Simulation summary

Sc2Rh3Zn in P-3m1; Meep, on r2SCAN; wire-grid polarizer extinction ratio at 193 nm 15.1 dB; WGP transmission T (λ = 193 nm) 30 %
Sn2WO5 in No. 14; Boltzmann equation in r2SCAN+rVV10; relative coherence contribution to the lattice thermal conductivity at room temperature (BTE, r2SCAN) 28.19 %; average frequency-normalised phonon broadening at room temperature from r2SCAN including dispersion interactions 3.5 %
δ-GaSe in P63mc; r2SCAN+D4; computed lowest direct bandgap 1.49 eV; vs experiment: GaSe (P63mc): band gap 3.0 eV (film, 2 layers, 77 K, scanning tunnelling spectroscopy)
MnNi5As in No. 123; DFT-r2SCAN; ΔE_f -0.18 eV per atom